Formula  Space group  System  Method  K0 [GPa]  lab value
trigonal HfPtSSe3  P3m1  -  PBE+D3(BJ)  41  -
tetragonal InScN2  P-4m2  -  DFT-PBE  126  -
monoclinic RhCuAl2  P2/m  -  DFT-PBE  141  -
half-Heusler YNiBi  F-43m  -  DFT (LDA)  101  -
hexagonal HfB2  P6/mmm  on the lattice of AlB2  PET-OMAD-S (machine-learned potential)  414  unstrained HfB2 (P6/mmm): bulk modulus 222 GPa
Mn2ZnCuIn8  P422  -  MACE-MPA-0 (machine-learned potential)  52  -
orthorhombic HfVSi4  Amm2  -  SevenNet-0 (machine-learned potential)  138  -
NiAs-type CoAs  -  -  SevenNet-l3i5 (machine-learned potential)  163  CoAs (MnP-type orthorhombic, Pnma): bulk modulus 123 GPa (high-pressure diffraction)
cubic Cd4Al6O12S  I-43m  -  DFT-PBE  98  -
face-centered cubic Sc  -  -  DFT-PBE  52  Sc (P63/mmc): bulk modulus 54.6 GPa (298 K)
Sr2InSbO6  P4/mmm  on the lattice of Ba2InSbO6  DFT-r2SCAN  114  -
tetragonal TiWRuNi  P4mm  -  PET-OMat-S (machine-learned potential)  207  -
rock-salt EuTe  Fm-3m  -  DFT-PBE  34  bulk modulus 40 GPa (298 K)
trigonal Ga2AlP2Sb  P3m1  -  DFT-PBEsol  70  -
Cs3KAg2Sb2  Pm  -  DFT-PBE  14  -
body-centered cubic Rb  -  -  DFT-PBEsol  3  bulk modulus 2.5 GPa (bcc)